First-principles data

HSE06 run on rhombohedral Ba2MnGa2O6 (barium manganese gallium oxide) (R-3m) finished: highest spin magnetic moment among all atomic sites = 3.083 Bohr magnetons
r2SCAN+D3(BJ) run on orthorhombic SiSe2, (001)-plane biaxial strain: -3% finished: mean atomic volume = 26 Å^3/atom; vs experiment: unstrained SiSe2 (Ibam): volume = 28.28 Å³/atom (diffraction)
DD-r2SCANH run on AgAlTe2 (I-42d), at 4.5 GPa finished: theoretical band gap Eg = 2.6 eV; vs experiment: AgAlTe2 (chalcopyrite, I-42d) at ambient pressure: band gap = 2.2 eV
revTPSS run on tetragonal VP (vanadium phosphide) (I4_1md) finished: theoretical band gap Eg = 0.0 eV
PET-OMat-S (machine-learned potential) run on tetragonal ordered Cr4In0.5Ga0.5 (P4/m), shear strain of +1.5% between the [110] and [001] directions finished: E_strained − E_unstrained = 0.782 meV per atom, stress in shear = 1.317 GPa
SCAN+rVV10 run on orthorhombic Nb-Ni-Rh compound Nb4Ni3Rh (Pmmm) (remark: doubtful: it includes the strain energy of another functional's geometry) finished: ΔHf = -0.2 eV per atom
r2SCAN run on orthorhombic Ti-Mo compound TiMo7 (Cmmm), (100)-plane biaxial strain: -1% finished: a-axis lattice constant = 3.176 Å, b = 4.455 Å, c lattice constant = 17.56 Å, crystal density = 9.619 g cm⁻³, average nearest-neighbor distance = 2.704 Å, shortest Mo nearest-neighbour distance = 2.696 Å
HSE06 run on cubic PtGaAlIn6O8 (F-43m) (remark: doubtful: it includes the strain energy of another functional's geometry) finished: ΔHf = -1.7 eV per atom
r2SCAN run on Hf3AlAs (Cmcm) finished: electronic density of states near the Fermi level (within about 0.2 eV) = 0.569 states/eV per atom, modulus of rigidity (Hill average) = 49.03 GPa, E_Hill = 129.2 GPa, ν (Hill average) = 0.317, aggregate compressional wave velocity VP = 4.249 km/s, transverse elastic wave velocity in the polycrystal = 2.197 km/s
HSE12s run on orthorhombic Eu-Cd compound EuCd (Pnma) (remark: doubtful: it relaxed to a cell whose proportions differ from the given one's by over 8%) finished: mean atomic volume = 36 Å^3/atom
MACE-MPA-0 (machine-learned potential) run on tetragonal ScPt3Ge (scandium platinum germanide) (P4mm) (remark: without LO-TO splitting) finished: top zone-centre optical mode = 285 cm⁻¹
r2SCAN run on monoclinic ordered Ga0.5Al0.5As (Cm) finished: crystal density = 4.482 g cm⁻³, average nearest-neighbor distance = 2.453 Å, a-axis lattice constant = 14.89 Å, b = 4.003 Å, c lattice constant = 9.560 Å, angle between the a and c axes of the conventional cell = 105.9 deg
PBEsol run on orthorhombic YInRu2O7 (yttrium indium ruthenium oxide) (Imma) (remark: not the ground state) finished: total magnetic moment per atom = 0.2 μ_B/atom
PBEsol run on monoclinic SnHgCu2STe3 (Cm), uniaxially strained by +2% along [010] finished: mean atomic volume = 27 Å^3/atom
MACE-MPA-0 (machine-learned potential) run on Cd2SeTe (P3m1) finished: elastic stiffness coefficient c44 = 10.48 GPa, ν (Hill average) = 0.343, aggregate compressional wave velocity VP = 3.143 km/s, transverse elastic wave velocity in the polycrystal = 1.537 km/s, Debye characteristic temperature from elastic data = 159.4 K
SOGGA run on trigonal Ir2CoPdSi2 (iridium cobalt palladium silicide) (P3m1), (0001)-plane biaxial strain: -1% finished: total magnetic moment per atom = 0.1 μ_B/atom
BEEF-vdW run on tetragonal V6Ga2C (vanadium gallium carbide) (I4/mmm), (100)-plane biaxial strain: +1.5% (remark: doubtful: the cells may differ in a second way, such as a distortion that only some of them made, so their differences needn't come from the stated change) finished: electronic density of states near the Fermi level (within about 0.2 eV) = 0.729 states/eV per atom
SOGGA run on Nb7Ge (I4/mmm), +3% uniaxial strain along [110], other dimensions held finished: theoretical band gap Eg = 0.0 eV
r2SCAN run on monoclinic TaNa2CsSe3O (Cm) finished: reciprocal of the direction-averaged inverse hole effective mass = 1.206 m_e
r2SCAN run on tetragonal Cu-Fe-Bi compound CuFeBi (P4/nmm) finished: mean atomic volume = 18 Å^3/atom
r2SCAN run on orthorhombic Mn-Fe-Co compound Mn2FeCo (Amm2), (001)-plane biaxial strain: +1% finished: a-axis lattice constant = 3.881 Å, b = 2.446 Å, c lattice constant = 17.37 Å, crystal density = 9.051 g cm⁻³, average nearest-neighbor distance = 2.336 Å, shortest Co nearest-neighbour distance = 2.305 Å
PBEsol run on orthorhombic KMn2F7 (potassium manganese fluoride) (Cmmm) finished: mean atomic volume = 13 Å^3/atom
GAM run on rhombohedral FeBiO (iron bismuth oxide) (R-3m) finished: total magnetic moment per atom = 1.4 μ_B/atom
rSCAN run on trigonal TiWSi2C4 (P3m1), P3m1 chemical order, 30% hetero-pairs (remark: doubtful: it includes the strain energy of another functional's geometry) finished: ΔE relative to the P3m1 ordered structure (20% unlike pairs) = 39.08 meV per atom
BLYP run on Mg2HfZrIr2Ga2 (P-4m2) finished: electronic density of states near the Fermi level (within about 0.2 eV) = 0.443 states/eV per atom
PET-OMAD-S (machine-learned potential) run on orthorhombic V-Cu-Ni compound V4CuNi3 (Fmm2), (001)-plane biaxial strain: -1.5% finished: mean atomic volume = 11 Å^3/atom
HSE06 run on BaAuP (I-4m2), on the lattice of SrAuP finished: electronic density of states near the Fermi level (within about 0.2 eV) = 0.066 states/eV per atom
rev-vdW-DF2 run on VSnS2Se2 (Pm), +4.5% biaxial strain in the (100) plane, other dimensions held finished: average nearest-neighbor distance = 2.476 Å, shortest Se nearest-neighbour distance = 2.402 Å, distance from Se to its farthest first-shell neighbor = 2.736 Å
PBEsol run on orthorhombic SiO2 (Pnma) finished: mean atomic volume = 12 Å^3/atom; vs experiment: SiO2 (P3221): volume = 12.56 Å³/atom (298 K, diffraction)
HSE06 run on orthorhombic ordered Si1.5Ge0.5C (Cmc2_1), uniaxially strained by -0.5% along [100] finished: a-axis lattice constant = 9.965 Å, b = 5.769 Å, c lattice constant = 5.451 Å, crystal density = 3.834 g cm⁻³, average nearest-neighbor distance = 1.984 Å, shortest C nearest-neighbour distance = 1.914 Å
PET-OMat-S (machine-learned potential) run on rhombohedral ordered Cd0.75Zn0.25S0.25Te0.75 (R3m) finished: ΔHf = -0.5 eV per atom
LDA run on ZrTiGeSi3 (C2), +1.2% uniaxial strain along [001] finished: electronic density of states near the Fermi level (within about 0.2 eV) = 0.353 states/eV per atom, E_strained − E_unstrained = 2.016 meV per atom, uniaxial stress (tension positive) = 3.459 GPa